Computed values

BiSrS2F (P4/nmm, no. 129) / HSE06+D3 / computed direct band gap: 1.16 eV / bandgap calculated with spin–orbit coupling (SOC): 0.63 eV / density: 5.77 g/cm³ / formation energy ΔE_cp relative to the most competing phases: 7 meV/atom; vs experimental value: optical gap = 1.07 eV (at an unstated temperature, by optical absorption, on a powder), band gap = 1.07 eV (tetragonal layered, powder, optical absorption)
PdTaCu2Te4 (P-42m, no. 111), neutral Te vacancy, μ_Te at the Te-rich limit / r2SCAN+rVV10 / E_form: 3.08 eV
CrTlO3 (Pnma, no. 62) / r2SCAN+U / B_0: 196 GPa
InZn5Ba5 (P-6m2, no. 187), (0001) facet / DFT-r2SCAN / surface formation energy: 0.45 J/m²